HfN2Zr(100) in Pmmn, 7.9 Å thick layer / PET-OMAD-S (machine-learned potential) / specific surface energy: 2.54 J m⁻²
MoTe4Zr in P21/m, neutral tellurium vacancy (site 4 of 4), 24-atom supercell / r2SCAN+rVV10 / mean outward relaxation of the nearest neighbours around the defect: 0.149 Å / greatest distance moved by any host atom: 0.211 Å
AsGa4P2Sb(11-20) in R3m, 10.0 Å thick layer / DFT-PBEsol / ⟨dNN⟩: 2.401 Å / height difference between the highest and lowest nuclei in the film: 9.234 Å / min. internuclear distance: 2.310 Å
TiVMnCo in P4mm, (110) surface, 6.2 Å film / DFT-PBEsol / mean density of states in a window of roughly ±0.2 eV centred on EF: 1.163 states/eV per atom / spin polarisation near the Fermi level: -34.93 % / max. atomic spin moment ms: 1.334 μ_B
GeN2Sn(010) in Ima2, 3.8 Å thick layer / HSE06@PBE / electron affinity χ: 3.73 eV
O4RuW in P-421m, neutral oxygen vacancy (next to 1 Ru and 2 W), 24 atoms per supercell, pure elements as reference / vdW-DF2 (remark: doubtful: it includes the strain energy of another functional's geometry) / E_form: 4.25 eV
Zr2TiN3 in P-3m1, (10-10) surface, 5.5 Å film / DFT-PBEsol / specific surface energy: 2.87 J m⁻²
CdI2-type anhydrous magnesium chloride, gold substitutional on magnesium, 1-in-9 replacement / DFT (LDA) / total spin magnetic moment of the cell: 0.997 μ_B / max. atomic spin moment ms: 0.403 μ_B
CoIrRh2 in Pmm2 / PET-OMat-S (machine-learned potential) / Voigt–Reuss–Hill shear modulus: 112.4 GPa / E_Hill: 288.3 GPa / frequency of the highest optical mode at Γ in the computed cell: 234.3 cm⁻¹ / ΔH_mix relative to Co3Ir (Pmm2) and Rh3Ir (Pmm2): 1.135 meV/atom
Ga5P6Sb in P1 / GFN1-xTB (tight binding) / average volume per atom: 22.6 Å^3/atom
WMo in Imma, (001) surface, 8.9 Å film / DFT-r2SCAN / mean density of states in a window of roughly ±0.2 eV centred on EF: 0.781 states/eV per atom
Ge2NbTi(010) in Cmmm, 9.5 Å thick layer / DFT-PBEsol / WF: 3.87 eV
S4Se6Sn5 in P-3m1 / PBEsol+D3 / computed largest gap near EF: 0.392 eV / computed ε(lowest unoccupied) − ε(highest occupied): 0.392 eV; vs experiment: SnS0.8Se1.2 (alloy, P-3m1): band gap 1.53 eV (300 K, piezoreflectance)
Br9CsRb2Sn3 in P-3m1 / DFT (LDA) (remark: doubtful: it includes the strain energy of another functional's geometry) / ΔH_mix relative to CsSnBr3 (Pm-3m) and RbSnBr3 (Pm-3m): -0.891 meV/atom
ZnZr2(100) in I4/mmm, 8.2 Å thick layer / DFT-PBE / mean density of states in a window of roughly ±0.2 eV centred on EF: 1.192 states/eV per atom
SSe3W2 in C2/m / r2SCAN+D3(BJ) / average interlayer spacing: 6.467 Å
Cd2ClI3 in R-3m, ultrathin sheet, 1 layer thick / HSE06@PBE / electron affinity χ: 3.75 eV
CoSnO3 (cobalt metastannate) in R-3 / DFT-PBEsol / E_f: -1.22 eV atom⁻¹
2H-lanthanum(II) bromide, ultrathin sheet, 1 layer thick / DFT (LDA) / mean density of states in a window of roughly ±0.2 eV centred on EF: 1.440 states/eV per atom
O5RuW(010) in Amm2, 9.8 Å thick layer / DFT-PBEsol / computed band gap: 0.00 eV
CsAuO in Cmcm / DFT-r2SCAN / lattice constant a: 5.835 Å / lattice parameter b: 10.68 Å / lattice parameter c: 5.930 Å / ρ_calc: 6.215 g/cm3 / ⟨dNN⟩: 2.346 Å / min. internuclear distance: 2.024 Å; vs experiment: CsAuO (tetragonal, KAgO type, I-4): density 7.21 g/cm³ (X-ray)
ZrTi5N6 in C2/m, (100) surface, 6.4 Å film / DFT-PBEsol / ⟨dNN⟩: 2.080 Å / height difference between the highest and lowest nuclei in the film: 4.519 Å / min. internuclear distance: 2.017 Å
Pb2MgMoO6 in I4/m / AM05 / average volume per atom: 12.5 Å^3/atom
Mo3S6Se2W in Pmm2, bismuth substitutional on selenium, 1-in-4 replacement / DFT (LDA) (remark: doubtful: it includes the strain energy of another functional's geometry) / substitution energy: 2.17 eV
AlAs3In2(100) in Imm2, 4.2 Å thick layer / DFT (LDA) / electron affinity χ: 3.74 eV
hexagonal chromium disilicide(0001), 8.4 Å thick layer / DFT-PBEsol (remark: doubtful) / specific surface energy: 2.18 J m⁻²
Mg2Cu2SnSb in Pmn21, (100) surface, 8.7 Å film / r2SCAN+D3(BJ) / computed band gap: 0.00 eV
CsRb3Cl4 in Im-3m / vdW-DF-cx / electron band mass: 0.38 mₑ
Al2LaO6Y in R32, neutral yttrium antisite on the lanthanum site, 40-atom supercell / DFT-PBE / computed largest gap near EF: 4.848 eV / computed ε(lowest unoccupied) − ε(highest occupied): 4.848 eV
FeB-type titanium monosilicide(001) in Pnma, 5.0 Å thick layer / DFT-PBEsol / ⟨dNN⟩: 2.454 Å / height difference between the highest and lowest nuclei in the film: 4.302 Å / min. internuclear distance: 2.372 Å
CuNi2Ru2(001) in C2/m, 16.1 Å thick layer / DFT-PBEsol / WF: 5.06 eV
Co2NiSi6 in Immm / DFT-PBEsol / average volume per atom: 12.6 Å^3/atom